Simulation summary

Within PBEsol+D3(BJ), strontium tin nitride (SrSnN$_2$) in #122 is found to have a calculated smallest direct gap of 1.156 eV.
Experiment gives unstrained Ca2V2O7 (P-1) a band gap of 2.67 eV (powder, UV-visible absorption edge). Ca$_2$V$_2$O$_7$ (calcium pyrovanadate) in #2 (+2% biaxial strain in the (001) plane, other dimensions held) was studied in HSEsol, where its calculated smallest direct gap equals 4.460 eV.
PbSiN2 in I-42d was studied in r²SCAN, where its calculated smallest direct gap equals 1.132 eV.
CClN in Pmmn (at 3 GPa) was studied in rVV10, where its calculated smallest direct gap equals 5.458 eV.
Within r²SCANh, Pb2CdSn2S5 in R-3m is found to have a calculated smallest direct gap of 0.800 eV.
Pb2CdS2Se in P-3m1 (at 3 GPa) was studied in r²SCAN, where its calculated smallest direct gap equals 1.065 eV.
ordered In$_{0.875}$Al$_{0.125}$P in #160 (on the lattice of In7AlAs8) was studied in PBE0-1/3, where its calculated smallest direct gap equals 2.024 eV.
Within r²SCAN+SOC, ordered Ba$_{1.5}$Sr$_{0.5}$Ag$_2$Te$_3$ in #8 is found to have a calculated smallest direct gap of 1.613 eV.
Within HSE06, Al$_2$PAsO$_8$ in #65 (+3.6% shear strain between [001] and [100]) is found to have a calculated smallest direct gap of 4.116 eV, an energy relative to the unstrained cell of 8.478 meV/atom and a shear stress of 8.948 GPa.
Within r²SCAN, scandium bismuth selenide (ScBiSe$_3$) in #11 is found to have a calculated smallest direct gap of 1.397 eV.
Within HSE06, magnesium mercury zinc oxide (MgHg$_2$Zn$_4$O$_7$) in #160 is found to have a calculated smallest direct gap of 0.648 eV.
Within DD-r²SCANH, lithium zirconium ruthenium phosphide (LiZrRuP) in #216 is found to have a calculated smallest direct gap of 2.424 eV.
Within DD-PBE0, iridium aluminum sulfide (IrAlS) in #31 (on the lattice of IrGaS) is found to have a calculated smallest direct gap of 1.233 eV.
Within HSE06, GeSi$_2$ in #164 is found to have a calculated smallest direct gap of 1.948 eV.
Within HSE06, LaMoN3 in Pmc21 is found to have a calculated smallest direct gap of 2.591 eV.
Within HSE06+D3(BJ), SOCl$_2$ (sulfurous dichloride) in #11 (at 1 GPa) is found to have a calculated smallest direct gap of 4.884 eV.